Simulation summary

tetragonal O2 Ti1 (I41/amd) by DD-r²SCANH → calculated band gap 6.58 eV [measured: O2 Ti1 (phase not stated): band gap 3.2 eV]
cubic Se2 Ti1 (Fd-3m) by HSE06 → calculated band gap 0.00 eV [measured: Se2 Ti1 (1T, normal state (1x1x1), P-3m1): band gap 0.08 eV (300 K, ARPES)]
cubic Hf1 Ni1 Pd1 Zn1 (F-43m) by HSE06 → calculated band gap 0.00 eV
tetragonal ordered K0.5Na0.5NbO3 (P4mm), (1,1) superlattice by DD-RSH-CAM → calculated band gap 3.77 eV
CoB (Pnma) by AM05 → calculated band gap 0.00 eV [measured: band gap 0 eV (a metal, no gap)]
rhombohedral Cr1 Ge2 Mo1 O4 (R-3m), (1,1) superlattice by PBEsol+DMFT → calculated band gap 0.00 eV
Zr4CoRh (P4/mmm), 1 + 1 superlattice by SOGGA → calculated band gap 0.00 eV
tetragonal Fe1 Ir2 Mo1 (P4/mmm) by r2SCAN → calculated band gap 0.00 eV
HfTiCo2B6 (C2/m), 2 + 2 superlattice by HSE06 → calculated band gap 0.00 eV
Zn2HfSnO6 (R3), 1 + 1 superlattice by Hartree-Fock → calculated band gap 13.59 eV
anti-Ruddlesden–Popper Ca4As2O (I4/mmm) by PBEsol → calculated band gap 1.11 eV
V2GaC MAX phase by SCAN+rVV10 → calculated band gap 0.00 eV
cubic Co2 Fe1 Zn1 (Fm-3m) by PBEsol → calculated band gap 0.00 eV
orthorhombic Mo1 Pt2 (Immm) by revTPSS → calculated band gap 0.00 eV
tetragonal ordered NbTiMo0.5W0.5Co (P4mm), (1,1) superlattice by PBEsol → calculated band gap 0.00 eV
hexagonal Cu3 Ir1 (P63/mmc) by r2SCAN → calculated band gap 0.00 eV